We ran r²SCAN on LuAlTa2O8 (space group P2/m) and found that its mean atomic volume is 12 Å³/atom.
When In$_{3}$GaSbAs$_{3}$ (space group Amm2, #38) is calculated with SOGGA11 (remark: without LO-TO splitting), the maximum zone-center phonon frequency (no LO-TO splitting) is 257 cm⁻¹.
We ran HSE on the La-Zn compound La$_{3}$Zn$_{2}$ (space group I4/mmm, #139) and found that its density of states N(E) averaged over approximately E$_{F}$ ± 0.2 eV is 0.674 states/eV per atom.
We ran r²SCAN on HfIrGa (space group F-43m) (on the lattice of HfIrSn) and found that its average distance from each atom to its closest neighbor is 2.739 angstrom and its mean distance between the gallium site and the 4 closest atoms is 2.739 angstrom.
We ran r²SCAN+SOC on the hafnium copper zinc nitride Hf$_{4}$CuZnN$_{2}$ (space group P-6m2, #187) (at the lattice parameters of Hf$_{4}$AuZnN$_{2}$) and found that its density of states N(E) averaged over approximately E$_{F}$ ± 0.2 eV is 0.517 states/eV per atom.
When IrVHf₂O₈ (space group Cmm2, no. 35) (using the Hf₂NbIrO₈ cell parameters) is calculated with r²SCAN, the average distance from each atom to its closest neighbor is 1.960 angstrom and the mean distance between the vanadium site and the 6 closest atoms is 1.945 angstrom.
We ran LAK on the magnesium cadmium mercury telluride MgCd$_{2}$HgTe$_{4}$ (space group P-42m, #111) and found that its formation energy referenced to the P-43m phases of MgCd$_{3}$Te$_{4}$ and MgHg$_{3}$Te$_{4}$ is 1.478 meV per atom.
When the calcium mercury fluoride CaHgF$_{4}$ (space group P4/nmm, #129) (superlattice, 2/2 stacking) is calculated with GLLB-SC (remark: doubtful), the hole effective mass (harmonic mean over directions) is 1.459 m_e.
We ran r²SCAN on Ti2NbCoIr2Al6 (space group Amm2) and found that its enthalpy of formation is -0.7 eV/atom.
We ran GGA-PBEsol on the strontium calcium titanium nitride SrCaTi$_{2}$N$_{4}$ (space group P4mm, #99) and found that its bulk elastic modulus is 137 GPa.
When the scandium tantalum oxide ScTaO$_{4}$ (space group C2/m, #12) is calculated with DSH, the theoretical smallest direct gap is 7.301 eV.
When Na3TaS4 (space group P-43m) is calculated with GGA-PBEsol (remark: without LO-TO splitting), the maximum zone-center phonon frequency (no LO-TO splitting) is 428 cm⁻¹.
When YVO4 (I41/amd) is measured, the volume is 13.28 Å³/atom (diffraction). When the yttrium vanadium oxide YVO$_{4}$ (space group P4/nbm, #125) is calculated with PET-OMat-S (machine-learned potential), the mean atomic volume is 12 Å³/atom.
We ran PET-MAD-S 1.6 (machine-learned potential) on Ca$_{2}$GeS$_{3}$ (space group P-3m1, #164) and found that its Voigt–Reuss–Hill shear modulus is 40.57 GPa, its isotropic Young's modulus in the Voigt–Reuss–Hill (VRH) scheme is 99.56 GPa, its elastic stiffness coefficient c$_{11}$ is 109.7 GPa, its elastic stiffness coefficient c$_{12}$ is 29.43 GPa, its elastic stiffness coefficient c$_{13}$ is 40.27 GPa and its elastic stiffness coefficient c$_{33}$ is 108.2 GPa.
We ran r²SCAN on the Sr-Cu-Pb compound SrCuPb (space group I4$_{1}$md, #109) and found that its enthalpy of formation is -0.4 eV/atom.
We ran PET-MAD-S 1.6+D3(BJ) (machine-learned potential) on the francium cadmium chloride FrCdCl$_{3}$ (space group Pm-3m, #221) and found that its longitudinal sound velocity v$_{l}$ (polycrystalline) is 3.572 km s⁻¹, its aggregate shear-wave velocity V$_{S}$ is 1.934 km s⁻¹ and its Debye temperature derived from elastic moduli is 209.8 K.
When the Ba-Pd-Pt-Ag compound BaPd$_{2}$Pt$_{2}$Ag (space group Imm2, #44) is calculated with PBEsol+DMFT, the largest paramagnetic-state d-shell local moment at long times is 0.040 μ_B, the largest instantaneous d-shell magnetic moment is 0.648 μ_B and the quasiparticle mass renormalisation is 1.030.
We ran r²SCAN on RhGeO$_{4}$ (space group Cmmm, #65) (-1% strain applied along the [010] axis) and found that its unit-cell edge length a is 6.310 angstrom, its unit-cell parameter b is 6.262 angstrom, its length of lattice vector c is 2.987 angstrom, its density ρ is 6.741 g/cm3, its average distance from each atom to its closest neighbor is 1.900 angstrom and its d$_{min}$(Rh–first shell) is 1.958 angstrom.
When Cu$_{2}$ZnSiSe$_{2}$Te$_{2}$ (space group Fmm2, #42) is calculated with revTPSS, the theoretical E$_{gap}$ is 0.3 eV.
We ran GGA-PBEsol on the W-Sn compound WSn$_{2}$ (space group I4/mcm, #140) and found that its enthalpy of formation is 0.1 eV/atom.
When GaB$_{2}$P$_{3}$ (space group P3m1, #156) (biaxially strained by -1.6% in the (0001) plane) is calculated with PET-MAD-S 1.6 (machine-learned potential), the E$_{strain}$ is 6.351 meV per atom and the average in-plane stress (tensile positive) is -4.587 GPa.
When the cobalt silicide CoSi$_{2}$ (space group I4/mcm, #140) is calculated with GFN1-xTB (tight binding), the lowest zone-centre optic mode frequency (negative when imaginary) is 82.46 cm⁻¹.
When Ga$_{3}$AlN$_{3}$Sb (space group R3m, #160) is calculated with optB88-vdW, the density of states N(E) averaged over approximately E$_{F}$ ± 0.2 eV is 0.290 states/eV per atom.
We ran GGA-PBEsol on Cd$_{6}$SSe$_{5}$ (space group P3m1, #156) and found that its lowest zone-centre optic mode frequency (negative when imaginary) is 21.61 cm⁻¹, its lattice thermal conductivity at 300 K, averaged over x, y and z is 6.113 W/(m K), its phonon thermal conductivity perpendicular to the c-axis at 300 K is 6.399 W/(m K) and its lattice thermal conductivity (κ$_{xx}$ + κ$_{yy}$ + κ$_{zz}$)/3 at 300 K with one isotope per element is 6.245 W/(m K).
When InAl$_{2}$PAs$_{2}$ (space group Imm2, #44) is calculated with GGA-PBEsol, the lowest zone-centre optic mode frequency (negative when imaginary) is 74.88 cm⁻¹, the lattice thermal conductivity at 300 K, averaged over x, y and z is 22.64 W/(m K) and the lattice thermal conductivity (κ$_{xx}$ + κ$_{yy}$ + κ$_{zz}$)/3 at 300 K with one isotope per element is 22.69 W/(m K).
We ran GGA-PBEsol on MgZn$_{5}$S$_{4}$Se$_{2}$ (space group P3m1, #156) (biaxially strained by +2% in the (0001) plane) and found that its mean atomic volume is 21 Å³/atom.
We ran GGA-PBEsol on the cadmium mercury zinc selenide CdHg$_{3}$Zn$_{2}$Se$_{6}$ (space group P3m1, #156) and found that its Voigt–Reuss–Hill shear modulus is 16.97 GPa, its isotropic Young's modulus in the Voigt–Reuss–Hill (VRH) scheme is 46.09 GPa, its elastic stiffness coefficient c$_{11}$ is 74.76 GPa, its elastic stiffness coefficient c$_{12}$ is 43.93 GPa, its elastic stiffness coefficient c$_{13}$ is 39.27 GPa and its elastic stiffness coefficient c$_{33}$ is 95.17 GPa.
We ran GGA-PBEsol on A15 Cr$_{3}$Si (biaxially strained by -3.6% in the (110) plane) (remark: without LO-TO splitting) and found that its maximum zone-center phonon frequency (no LO-TO splitting) is 487 cm⁻¹.
We ran r²SCAN on the barium platinum silicide BaPt$_{3}$Si$_{2}$ (space group P6/mmm, #191) (at the lattice parameters of BaPt$_{3}$Ge$_{2}$) and found that its average distance from each atom to its closest neighbor is 2.716 angstrom and its mean distance between the silicon site and the 6 closest atoms is 2.563 angstrom.
We ran BEEF-vdW on the sodium thallium zinc sulfide NaTlZnS$_{2}$ (space group C2/m, #12) and found that its theoretical E$_{gap}$ is 1.6 eV.
We ran GGA-PBEsol on Hg4Al (space group Immm) and found that its density of states N(E) averaged over approximately E$_{F}$ ± 0.2 eV is 0.322 states/eV per atom.
When the barium hafnium zirconium nitride Ba$_{2}$HfZrN$_{4}$ (space group I-4, #82) is calculated with DFT-LDA, the ⟨ε$_{∞}$⟩ is 6.688, the n$_{∞}$ (orientational average) is 2.586 and the refractive index difference n$_{e}$ − n$_{o}$ is -0.125.